Calculated properties

crystal & space group & system & theory & remark & result & measured \\
\hline
Li$_{3}$AuS$_{2}$ & Ibam & (0 1 0) slab, film thickness 11.2 Å & PBEsol & - & ionization energy 4.2 eV & - \\
Sb$_{2}$SeTe$_{2}$ & - & neutral antisite Sb on the Se sublattice in a sheet, 35 atoms per supercell & PBEsol & doubtful: the moment doesn't fit the electron count, so bands are partly filled on this k-mesh & calculated largest E$_{g}$ near the Fermi energy 0.660 eV; calculated energy gap between occupied and unoccupied states 0.000 eV & - \\
Sc2ZrAs2Se2 & Pmmm & - & r2SCAN & - & DOS near E$_{F}$ (about ±0.4 eV) 0.321 states/eV per atom & - \\
In$_{5}$P$_{2}$As$_{3}$ & Cm & Si incorporated on the P sublattice (site 2 of 2), 1 out of 6 & PBEsol & - & unit-cell parameter a 7.355 angstrom; unit cell dimension b 4.246 angstrom; cell length c 17.48 angstrom; ⟨d$_{NN}$⟩ (dopant site, 4-fold coordination) 2.561 angstrom; ΔV$_{atom}$/V$_{atom}$ 0.041 % & - \\
Cr$_{3}$Ga & Pm$\bar{3}$n & - & vdW-DF & - & DOS near E$_{F}$ (about ±0.4 eV) 0.665 states/eV per atom & - \\
WN & P6$_{3}$/mmc & - & PBE & - & V/N 10 A^3/atom & WN (P-6m2): volume = 10.23 Å³/atom (diffraction) \\
GaVC2 & P63mc & (10-10) surface, 8.6 Å film & optB88-vdW & - & ionization energy 4.0 eV & - \\
Nb2Mo3 & C2/m & (100) surface, 6.5 Å film & r2SCAN & - & DOS near E$_{F}$ (about ±0.2 eV) 1.121 states/eV per atom & - \\
ZnSeO$_{3}$ & Pnma & - & PBE+D3 & doubtful: it includes the strain energy of another functional's geometry & enthalpy of formation -1.1 eV/atom & ZnSeO3 (α): formation enthalpy = -636.8 kJ/mol (298 K, approximate, derived from dissolution enthalpy, acid solution calorimetry) \\
K$_{2}$PdCl$_{4}$ & P4/mmm & - & HSE06@PBE & - & calculated energy gap between occupied and unoccupied states 2.986 eV & - \\
Cs2CrS2 & Ibam & Br substituting for S, 25% Br & PBE & - & total magnetization of the cell 9 μB; maximum local spin moment 3.490 μB & - \\
BaSrTiO$_{4}$ & I4mm & neutral vacancy on the Ba sublattice, 35 atoms per supercell & PBEsol & - & avg. 1NN radial relaxation around the defect (+ outward, − inward) 0.089 angstrom; maximum displacement of a host atom from its unrelaxed position 0.139 angstrom & - \\
orthorhombic Cd$_{2}$SnO$_{4}$ & - & (0 1 0) slab, film thickness 10.0 Å & SevenNet-l3i5 (machine-learned potential) & - & surface energy σ 0.8 J m⁻² & - \\
Sn$_{3}$GeTe$_{2}$S$_{2}$Se$_{4}$ & - & 2D form & PW91 & - & DOS near E$_{F}$ (about ±0.4 eV) 0.233 states/eV per atom & - \\
MgSiP$_{2}$ & Pna2$_{1}$ & (0 1 0) slab, film thickness 8.1 Å & HSE06@PBE & - & ionization energy 6.1 eV & - \\
Mo$_{4}$Se$_{5}$Te$_{3}$ & P3m1 & S incorporated on the Se sublattice (site 2 of 5), 1 out of 15 & PBE+D3(BJ) & - & ΔE$_{sub}$ -0.4 eV & - \\
W$_{2}$CoNi & Pmmm & - & PBEsol & - & unit-cell parameter a 2.637 angstrom; unit cell dimension b 3.697 angstrom; cell length c 5.274 angstrom; density 15.67 g/cm3; mean nearest-neighbor separation 2.618 angstrom; shortest interatomic distance 2.610 angstrom & - \\
InSb & - & (1 1 0) slab, film thickness 11.7 Å & PBE+D3 & - & ionization energy 4.4 eV & ionisation energy = 4.84 eV (single crystal, (110) face, 1x1 surface) \\
TaVTeSe$_{7}$ & P1 & - & PET-OMat-S (machine-learned potential) & - & isotropic shear modulus μ (Hill approximation) 29.09 GPa; Hill Young's modulus E$_{H}$ 71.67 GPa; highest phonon frequency at q = 0 for the cell used in the calculation 276.1 1/cm; mixing energy relative to TaVTe$_{8}$ and TaVSe$_{8}$ in the P422 structure -3.596 meV per atom & - \\
WSSe & R3m & sheet, 2 layers & PET-OMat-S+D3(BJ) (machine-learned potential) & - & cleavage energy 0.6 J m⁻² & - \\
MoReS$_{3}$Se & Pm & - & r2SCAN+rVV10 & - & DOS near E$_{F}$ (about ±0.2 eV) 0.498 states/eV per atom & - \\
GeSiO4 & P-421m & - & HSE06@PBE & - & calculated band-gap energy 4.6 eV & - \\
rutile VO$_{2}$ & - & - & PBEsol & - & magnetic moment per atom 0.3 μB per atom & - \\
Sn$_{3}$S$_{5}$Se & - & 2D form & PBEsol & doubtful & EA 5.3 eV & - \\
Ni$_{20}$B$_{6}$Sn$_{3}$ & Fm$\bar{3}$m & neutral vacancy on the Ni sublattice (14-fold site), relative to the pure elements, supercell of 29 atoms & MACE-MPA-0 (machine-learned potential) & - & defect formation enthalpy ΔH$_{f}$ 1.0 eV & - \\
Al$_{2}$O$_{3}$ & R3m & - & r2SCAN & - & unit-cell parameter a 3.003 angstrom; cell length c 17.34 angstrom; density 3.751 g/cm3; mean nearest-neighbor separation 1.864 angstrom; shortest interatomic distance 1.734 angstrom & Al2O3 (phase not stated): density = 3.97 g/cm³ (fibre) \\
W$_{2}$CoB$_{2}$ & Immm & (1 0 0) slab, film thickness 4.7 Å & PBEsol & - & surface energy σ 4.5 J m⁻² & - \\
KGdOSe & R3m & (11-20) surface, 7.7 Å film & PBE & - & EA 2.5 eV & - \\
Ga$_{3}$AlP$_{3}$As & Cm & (0 1 0) slab, film thickness 9.8 Å & HSE06@PBE & - & calculated band-gap energy 1.7 eV & - \\
FeTi$_{2}$O$_{4}$ & Fd$\bar{3}$m & - & PBEsol & doubtful & maximum local spin moment 3.218 μB & - \\
Co & Fd$\bar{3}$m & (0 0 1) slab, film thickness 7.6 Å & PBE & - & magnetic moment per atom 1.8 μB per atom & - \\
Li$_{2}$CuO$_{2}$ & Immm & (0 1 0) slab, film thickness 3.7 Å & PBE & - & DOS near E$_{F}$ (about ±0.2 eV) 0.689 states/eV per atom & - \\